In the lab, Al (Fm-3m) shows a bulk modulus of 75.2 GPa.
Q: What does GGA-PBEsol give for Al (Fm-3m)?
A: The bulk elastic modulus is 83 GPa.

Q: What does PET-OMat-S (machine-learned potential) give for MnFeSb (P4/nmm)?
A: The bulk elastic modulus is 87 GPa.

When Ag (Fm-3m) is measured, the bulk modulus is 101.2 GPa (single crystal, from literature single-crystal elastic constants).
Q: What does GGA-PBEsol give for face-centered cubic Ag?
A: The bulk elastic modulus is 120 GPa.

Task: estimate the PET-OMat-S (machine-learned potential) result for ZrNb₂MoN₄ (P3m1).
Answer: bulk elastic modulus 279 GPa

Task: estimate the SevenNet-0+D3(BJ) (machine-learned potential) result for Ba₃HfZr₂O₉ (P4/mmm).
Answer: bulk elastic modulus 162 GPa

Q: What does SevenNet-0 (machine-learned potential) give for CaSnS₂ (R3̄m)?
A: The bulk elastic modulus is 52 GPa.

As measured, Tl2O3 (cubic bixbyite-type, Ia-3) has a bulk modulus of 156 GPa (300 K, high-pressure angle-dispersive powder XRD).
Task: estimate the SevenNet-0 (machine-learned potential) result for Tl₂O₃ (R3̄c).
Answer: bulk elastic modulus 107 GPa

Q: What does SevenNet-l3i5 (machine-learned potential) give for Mn₂InSb (P6̄m2)?
A: The bulk elastic modulus is 80 GPa.

Task: estimate the PET-OMat-S (machine-learned potential) result for PdAs2 (C2/c).
Answer: bulk elastic modulus 75 GPa

Task: estimate the MACE-MPA-0 (machine-learned potential) result for Sc₅YN₆ (C2/m).
Answer: bulk elastic modulus 181 GPa

Task: estimate the GGA-PBEsol result for ZrTiCo₂P₂ (P4̄m2).
Answer: bulk elastic modulus 190 GPa

Experiment gives Ge (Fd-3m) a bulk modulus of 77 GPa (diamond structure, single crystal).
Task: estimate the GFN1-xTB (tight binding) result for diamond-cubic Ge (Fd3̄m).
Answer: bulk elastic modulus 70 GPa

Q: What does rigid-ion Morse (force field) give for Sr₃MgO₄ (P4/mmm)?
A: The bulk elastic modulus is 83 GPa.

Q: What does MACE-MPA-0 (machine-learned potential) give for BaSeS (Cc)?
A: The bulk elastic modulus is 31 GPa.

Q: What does PET-OMat-S+D3(BJ) (machine-learned potential) give for GeSSe (P3m1)?
A: The bulk elastic modulus is 37 GPa.

Task: estimate the MACE-MPA-0 (machine-learned potential) result for SrCaSn₂O₆ (P4/mmm).
Answer: bulk elastic modulus 146 GPa

Q: What does LDA give for Sn₂NF₄Cl (Pmmm)?
A: The bulk elastic modulus is 73 GPa.

Task: estimate the PET-MAD-S 1.6 (machine-learned potential) result for Pb₅C₄Ge (Imm2).
Answer: bulk elastic modulus 71 GPa

Task: estimate the GGA-PBE result for MgZnS2 (R-3m).
Answer: bulk elastic modulus 81 GPa

Q: What does SevenNet-l3i5 (machine-learned potential) give for Sr₂RuSnO₆ (P4/mmm)?
A: The bulk elastic modulus is 153 GPa.

Q: What does GGA-PBE give for WSO₆ (P4/mmm)?
A: The bulk elastic modulus is 160 GPa.

Q: What does PBE+U give for ordered Mg₀.₇₅Cd₀.₂₅ (Pm3̄m) (keeping the Mg₃Tm lattice)?
A: The bulk elastic modulus is 14 GPa.

Task: estimate the MACE-MPA-0 (machine-learned potential) result for CuZnO₂ (R3m).
Answer: bulk elastic modulus 119 GPa

Q: What does GGA-PBE give for ordered Mg₀.₅Zn₀.₅O (R3m)?
A: The bulk elastic modulus is 118 GPa.

Experiment gives Co (Fm-3m) a bulk modulus of 187 GPa (fcc).
Q: What does GGA-PBEsol give for fcc Co?
A: The bulk elastic modulus is 241 GPa.

Task: estimate the r²SCAN result for BaGaGeH (P3m1).
Answer: bulk elastic modulus 49 GPa

Task: estimate the PET-OMat-S (machine-learned potential) result for Cu₂SnWO₆ (R3̄).
Answer: bulk elastic modulus 177 GPa

Q: What does GGA-PBE give for ScGa₂AlO₆ (R3)?
A: The bulk elastic modulus is 194 GPa.

Q: What does MACE-MPA-0 (machine-learned potential) give for RbLuAsI (R3m)?
A: The bulk elastic modulus is 16 GPa.

Task: estimate the GFN1-xTB (tight binding) result for CSi₇ (P4̄m2).
Answer: bulk elastic modulus 106 GPa

As measured, BeS (F-43m) has a bulk modulus of 105 GPa.
Q: What does GGA-PBEsol give for zinc-blende BeS (F-43m)?
A: The bulk elastic modulus is 97 GPa.

Q: What does PBE+D3(BJ) give for W₃ReSe₈ (P6̄m2)?
A: The bulk elastic modulus is 51 GPa.